rhombohedral Pt3Sn2Se6 (#160) by HSE06 -> V/N 28.1 Å³ per atom
hexagonal Li2Rh (#191) by PBE -> V/N 13.5 Å³ per atom
monoclinic BaBiPo2Te (#11) by rev-vdW-DF2 -> V/N 37.8 Å³ per atom
Li2SiS3 (Cmc21) by r²SCAN+rVV10 -> V/N 19.3 Å³ per atom
CuPt-ordered In0.5Ga0.5As by r2SCAN -> V/N 25.6 Å³ per atom
hexagonal RbK2Bi (#194) by r²SCAN+rVV10 -> V/N 46.7 Å³ per atom
KNa7Be4I16 (P-1) by r²SCAN+rVV10 -> V/N 35.6 Å³ per atom
rutile GeO2 (#136) by r2SCAN -> V/N 9.4 Å³ per atom [expt.: volume 9.20 Å³/atom (diffraction)]